Simulation summary

With HISS, we obtain for Na$_2$Ga$_2$S$_3$Se in C2 an atomic volume of 23.5 Å3/atom.

Calculations on Ga$_2$AlN$_3$ in I$\bar{4}$m2 (-2.25% biaxial strain in the (110) plane, other dimensions held) with mBEEF yield a ΔE vs. the undeformed cell of 19.93 meV atom⁻¹ and a mean biaxial stress (tension positive) of -12.14 GPa.

Calculations on SrCuH$_3$ in Cmc2$_1$ (at 10 GPa) with PET-OMAD-S (machine-learned potential) yield an atomic volume of 10.0 Å3/atom.

With DFT-r2SCAN, we obtain for IrTaO$_4$ in I4$_1$md (remark: without LO-TO splitting) a top zone-centre optical mode of 842 1/cm.

With HSE12s, we obtain for PtCu2Al in F-43m an electronic density of states near the Fermi level (within about 0.2 eV) of 0.254 states/eV per atom, a mean magnitude of the group velocity on the Fermi surface of 12.74 10⁵ m/s, a shear modulus (VRH average) of 30.48 GPa, a modulus of elasticity (Hill average) of 86.04 GPa, an elastic stiffness constant C$_{11}$ of 165.6 GPa and an elastic stiffness constant C$_{12}$ of 159.9 GPa.

With DFT-r2SCAN, we obtain for AgCuZnSnSe$_4$ in I$\bar{4}$ (remark: without LO-TO splitting) a top zone-centre optical mode of 216 1/cm.

With mBEEF, we obtain for RbSrMg$_4$ in F$\bar{4}$3m an E$_{form}$ of 0.11 eV per atom.

With PET-OMAD-S (machine-learned potential), we obtain for Pb$_7$Sn$_3$ in C2/m (-2% biaxial strain in the (001) plane) a ΔE vs. the undeformed cell of 3.198 meV atom⁻¹ and a mean biaxial stress (tension positive) of -0.888 GPa.

Calculations on Li3NbO4 in I4/mmm (-0.75% biaxial strain in the (110) plane) with DFT-HSE06 yield an atomic volume of 8.8 Å3/atom. When unstrained Li3NbO4 (C2/m) is measured, the volume is 9.48 Å³/atom (300 K, diffraction).

Calculations on AlGa2PAs2 in I-4m2 (+2% uniaxial strain along [100]) with GFN1-xTB (tight binding) yield an atomic volume of 22.9 Å3/atom.

With DFT-PBEsol, we obtain for ZrTiN2 in P4/mmm a phonon-limited basal-plane resistivity at 300 K of 20.44 micro-ohm cm, a phonon-limited resistivity along the c axis at 300 K of 17.09 micro-ohm cm, an electron-phonon coupling constant λ of 0.858 and an electron mean free path at 300 K of 3.542 nm.

Calculations on CaIrRh in Imma with DFT-r2SCAN yield an atomic volume of 17.7 Å3/atom.

With HSE06+D3(BJ), we obtain for ordered Zr$_{0.5}$Ti$_{0.5}$Se$_2$ in P2/m (-3% uniaxial strain along [010]) a calculated band gap of 0.00 eV.

Calculations on NbCu$_2$Pt in P4/mmm with PET-MAD-S 1.6 (machine-learned potential) yield an elastic stiffness constant C$_{44}$ of 47.73 GPa, an isotropic Poisson ratio (VRH) of 0.413, a polycrystalline longitudinal elastic wave velocity v$_l$ of 4.249 km/s, a shear sound speed (polycrystalline) of 1.639 km/s and a Debye temperature derived from elastic moduli of 227.5 K.

With r2SCAN+D3(BJ)-ATM, we obtain for LuSb2O4Cl in P4/mmm an E$_{form}$ of -2.24 eV per atom.

With r2SCAN+D3(BJ), we obtain for PtS$_2$Cl$_2$ in C2/m an atomic volume of 20.7 Å3/atom.

Calculations on MgS in F-43m with DFT-r2SCAN yield an average lattice thermal conductivity at 300 K of 44.13 W/m·K and a κ$_l$,avg (300 K, no isotope scattering) of 46.85 W/m·K.

Calculations on titanium arsenide in P6$_3$/mmc (at 7.5 GPa) with DFT-r2SCAN yield an atomic volume of 16.4 Å3/atom.

Calculations on Ca2Ti2SnSiO10 in C2 (+0.75% biaxial strain in the (010) plane) with r2SCAN+D3(BJ) yield a ΔE vs. the undeformed cell of 0.880 meV atom⁻¹ and a mean biaxial stress (tension positive) of 1.521 GPa.

With DFT-r2SCAN, we obtain for Hf$_2$PdSi$_2$ in Immm (at 4.5 GPa) a minimum optical phonon frequency ω$_{min}$ at the Γ point (imaginary modes negative) of 123.3 1/cm.

With PET-OMAD-S (machine-learned potential), we obtain for KCu$_4$S$_3$ in P4/mmm a shear modulus (VRH average) of 17.40 GPa, a modulus of elasticity (Hill average) of 46.77 GPa, an elastic stiffness constant C$_{11}$ of 88.88 GPa, an elastic stiffness constant C$_{12}$ of 27.67 GPa, an elastic stiffness constant C$_{13}$ of 39.33 GPa and an elastic stiffness constant C$_{33}$ of 62.43 GPa.

With MACE-MPA-0 (machine-learned potential), we obtain for Ta$_5$Pd in Cmmm a minimum optical phonon frequency ω$_{min}$ at the Γ point (imaginary modes negative) of 74.19 1/cm.

With DFT-r2SCAN, we obtain for Li2O in Fm-3m (+1% uniaxial strain along [001], other dimensions held) a ΔE vs. the undeformed cell of 0.163 meV atom⁻¹ and an axial stress under uniaxial loading (tensile positive) of 1.907 GPa.

With DFT-HSE06, we obtain for Ni$_2$AgGa$_2$ in P$\bar{3}$m1 an electronic density of states near the Fermi level (within about 0.2 eV) of 0.315 states/eV per atom.